Computed values

Crystal, Symmetry, Theory, Calculated band gap [eV], lab value
Tl₂Hg₃Se₄, Pbcn, HSE06, 1.46, Tl2Hg3Se4 (C2/c): optical gap = 1.57 eV (at an unstated temperature)